Simulation summary

trigonal MgCdSn$_2$O$_4$ (P3m1), same cell size and shape as MgCdZn$_2$O$_4$ | GGA-PBE | avg. NN distance r$_{NN}$: 2.047 Å | mean distance between the tin site and the 4 closest atoms: 2.221 Å
Hg6Si2O7 (C2/m), -1% biaxial strain in the (010) plane | GGA-PBEsol | mean atomic volume: 16.8 Å³ per atom [observed: unstrained Hg6Si2O7 (C2/m): volume 16.74 Å³/atom (diffraction)]
CdCl2-type cadmium bromide | PBE+D3(BJ) (remark: without LO-TO splitting) | maximum zone-center phonon frequency (no LO-TO splitting): 160 1/cm
trigonal MgZnO$_2$ (P3m1), [11-20] axis strained uniaxially by +3% | RPBE+D3 | calculated bandgap energy: 1.79 eV [observed: Mg0.5Zn0.5O (alloy): band gap 4.5 eV (film)]
rhombohedral GST124 (R-3m), under biaxial strain of +1% in the (0001) plane, other dimensions fixed | WC | E(ε) − E(0): 2.026 meV per atom | average of the two in-plane principal stresses (tension taken as positive): 1.078 GPa
orthorhombic LiC (Immm), under biaxial strain of +1.5% in the (001) plane | PBE+D3(BJ) | mean atomic volume: 11.5 Å³ per atom [observed: unstrained LiC (Immm): volume 11.99 Å³/atom (diffraction)]
orthorhombic VIrSi$_2$ (Pmc2$_1$), under biaxial strain of -1% in the (001) plane | r²SCAN | maximum distance from Si to its first-shell neighbors: 2.646 Å | ε$_{zz}$ (z normal to the (001) plane): 1.265 %
trigonal Ta$_2$NbN$_3$ (P3) | SevenNet-0 (machine-learned potential) | elastic constant C$_{44}$: 103.8 GPa | VRH Poisson's ratio: 0.373 | polycrystalline longitudinal sound velocity: 5.802 km/s | polycrystalline transverse sound velocity: 2.607 km/s | Debye temperature (elastic): 386.6 K